Computed values

When substitutional P on the Se site (P_{Se}) in Pt2RbSe3 (R-3m) (1 in 12) is calculated with HSE06, the theoretical largest energy gap near the Fermi level is 0.568 eV and the theoretical ε(lowest unoccupied) − ε(highest occupied) is 0.000 eV.

In the lab, undoped NiMoO4 (P2/c) shows a band gap of 1.7 eV (polycrystal, 295 K, optical reflectance edge). We ran TM on Hf substituting for Ni in wolframite-type NiMoO4 (P2/c) (1 in 4) (remark: not the ground state) and found that its theoretical largest energy gap near the Fermi level is 0.656 eV and its theoretical ε(lowest unoccupied) − ε(highest occupied) is 0.000 eV.